Crystal	Space group	Case	Functional	Theoretical min. direct gap [eV]	experimental value
rock-salt strontium selenide	Fm-3m	+1% biaxial strain parallel to (001)	PBE0	4.488	unstrained SrSe (NaCl structure, Fm-3m): smallest direct gap 4.47 eV (2 K, at X)
ordered Ge₀.₅Si₂.₅N₄	Pm	-1.6% biaxial strain parallel to (001)	HSE06@PBE	5.702	-
Cu₃TaSe₂S₂	Cmm2	+2% biaxial strain parallel to (001)	DFT (PBEsol)	2.059	-
HgZn₅Se₂Te₄	P3m1	-	HSE06 hybrid DFT	1.239	-
Ba2ZrTiO6	Fm-3m	+1% uniaxial strain along [001]	GW (G0W0 from PBE)	3.869	-
rutile germanium dioxide	P4₂/mnm	under biaxial strain of +2% in the (100) plane, other dimensions fixed	HSE06@PBE	2.356	unstrained GeO2 (rutile, P42/mnm): band gap 4.68 eV
WMoSeTe2S	P3m1	+1% biaxial strain in the (0001) plane	HSE06 hybrid DFT	1.130	-
ordered Sc₀.₂₅Al₀.₇₅N	P3m1	-	GW (G0W0 from PBE)	4.463	-
alpha-cristobalite silica	-	-	RPBE	5.771	SiO2 (P42/mnm): optical gap 8.75 eV (single crystal, 290 K, optical absorption threshold)
ordered Hf₀.₂₅Ti₀.₇₅O₂	Immm	+0.75% biaxial strain parallel to (001)	GFN1-xTB (tight binding)	1.496	-
ordered Sn₀.₂₅Ge₀.₂₅Si₀.₅O₂	P1	-1.2% biaxial strain parallel to (001)	HSE06@PBE	5.018	-
gallium selenide	-	nanosheet	DFT (PBEsol)	1.866	-
ordered HgCl₀.₅I₀.₅	I4mm	-	GW (G0W0 from PBE)	3.620	-
LiBaLaTeO₆	F-43m	pressure: 16 GPa	DFT (PBEsol)	3.918	-
CsO	Immm	-	HSE06@PBE	3.509	-
NASICON-type RbSn₂P₃O₁₂	-	-	MS2	4.286	-
tetragonal strontium zirconate	-	-1.6% uniaxial deformation along [001]	HSE06@PBE	5.586	-
Mo2SeTe3	P3m1	-0.75% biaxial strain in the (0001) plane	GLLB-SC	1.210	-
c-silicon	-	-	GW (G0W0 from PBE)	3.210	smallest direct gap 3.4 eV (diamond, approximate)
GaSbSTe₂	-	nanosheet	DFT (PBEsol)	0.746	-
MgSnO₂	I4mm	-	GW (G0W0 from PBE)	3.214	-
willemite-II silicon nitride	I-43d	+2.4% uniaxial deformation along [001]	HSE06@PBE	5.707	unstrained Si3N4 (cubic spinel, Fd-3m): band gap 4.8 eV (powder, soft X-ray absorption and emission spectroscopy)
ordered HgS₀.₅Se₀.₅	P-4m2	+0.5% biaxial strain parallel to (001)	PBEsol0	0.599	-
ordered Sn₀.₅Ge₀.₅O	P4/nmm	+3% biaxial strain parallel to (001)	HSE06@PBE	2.551	-